Crystal, Symmetry, System, Method, Cell volume per atom [A^3/atom], lab value
bcc In, -, -, DFT-PBE, 28.0, In (I4/mmm): volume = 26.14 Å³/atom (diffraction)
TaNb2ReS8, P2/m, -, r²SCAN+D3(BJ), 19.1, -
FeCoB2, Pmc21, -3.6% biaxial strain in the (001) plane, PET-OMat-S (machine-learned potential), 7.6, -
Hf3Si3N8, #146, -, DFT-PBEsol, 11.5, -